Simulation summary

r²SCAN+rVV10 run on MoGaOBr4 (C2) (remark: doubtful: it includes the strain energy of another functional's geometry) finished: energy of formation = -1.1 eV per atom
DFT-HSE06 run on orthorhombic perovskite YInO3, (010) in-plane biaxial strain of -1.6% finished: calculated band gap = 4.4 eV [measured: unstrained YInO3 (P63cm): band gap = 3.8 eV (powder, diffuse reflectance edge)]
DFT-r2SCAN run on Cs2AgRhCl6 (P-3m1), biaxially strained by +2% in the (10-10) plane, cell otherwise fixed finished: lowest optical phonon at the zone centre (negative if imaginary) = 40.32 cm⁻¹, mean electronic relative permittivity = 3.023, long-wavelength refractive index (mean over directions) = 1.739
DFT-HSE06 run on CaAuZn2 (R3m) finished: density of states within about 0.2 eV of the Fermi level = 0.399 states/eV per atom, mean Fermi velocity = 8.358 10⁵ m/s
SCAN+rVV10 run on Sr6Te3S2Se (C2) finished: volume = 33 Å³ per atom
rVV10 run on ordered VSe0.75S1.25 (Cm) finished: energy of formation = -0.9 eV per atom
DFT-PBEsol run on CsBeBrCl2 (Cc), -2.4% uniaxial strain along [100] finished: calculated smallest direct gap = 5.124 eV
DFT-HSE06 run on Ba2As2O7 (Imma) finished: calculated band gap = 2.0 eV